Calculated properties

Calculations on sodium hydroxide [Pbcm] with SevenNet-0 (machine-learned potential) yield a bulk modulus of 39 GPa.
With PBEsol, we obtain for rocksalt tin arsenide (under +1.2% shear between [110] and [001]) (remark: doubtful: the k-mesh, or the interpolation on it, may be too coarse) an energy relative to the unstrained cell of 0.207 meV/atom and a shear stress of 0.287 GPa.
Calculations on scandium tantalate [P4̄m2] with PBEsol yield a lowest optical phonon at the zone centre (negative if imaginary) of -125.1 cm⁻¹.
Calculations on Ru₂GaBi [P2₁] with revTPSS yield a calculated band gap of 0.00 eV.
With PBEsol, we obtain for stannite-type CuZn₂GaS₄ (+1.5% uniaxial deformation along [001]) a lattice constant a of 5.294 Å, a lattice constant c of 10.75 Å, a density of 4.324 g/cm³, a mean distance to the nearest neighbour of 2.291 Å, a shortest distance from Ga to its first shell of neighbours of 2.293 Å and a longest distance from Ga to its first shell of neighbours of 2.293 Å. In the lab, unstrained CuZn2GaS4 (I-42m) shows a = 5.363, c = 10.587 Å (299 K, diffraction).
Calculations on SrGa₄ [I4/mmm] with r2SCAN+D3(BJ) yield a density of states within about 0.2 eV of the Fermi level of 0.176 states/eV per atom.
With PBEsol, we obtain for TiNiGeSi [Pm] a density of states within about 0.2 eV of the Fermi level of 0.597 states/eV per atom.
With PBEsol, we obtain for AgCuIn2Se4 [I-4] a volume of 25.7 Å³ per atom.